Simulation summary

| formula | symmetry | system | theory | remark | volume [Å³ per atom] | expt. |
|---|---|---|---|---|---|---|
| B6N5Sb | Amm2 | - | r²SCAN+D3(BJ) | - | 10.6 | - |
| PtPdSe$_4$ | P2$_1$/c | - | optB88-vdW | - | 23.3 | - |
| W$_2$MoCrN$_4$ | P$\bar{3}$m1 | - | DFT (PBEsol) | doubtful | 9.5 | - |
| rock-salt CrN | Fm-3m | - | PET-OMat-S (machine-learned potential) | not the ground state | 8.8 | volume 8.92 Å³/atom (diffraction) |
| LaBiGa$_2$O$_6$ | P$\bar{3}$m1 | - | SevenNet-0 (machine-learned potential) | - | 14.2 | - |
| nickeline (nickel arsenide) | P6$_3$/mmc | initialized in the P63/mmc phase | r2SCAN meta-GGA | - | 14.1 | volume 14.07 Å³/atom (diffraction) |
| Hf$_2$Li | I4/mmm | - | MACE-MPA-0 (machine-learned potential) | doubtful: it relaxed to a cell whose proportions differ from the given one's by over 8% | 21.9 | - |
| LiHgP | F$\bar{4}$3m | +2% (111) biaxial strain | r²SCAN+D3(BJ) | - | 19.1 | - |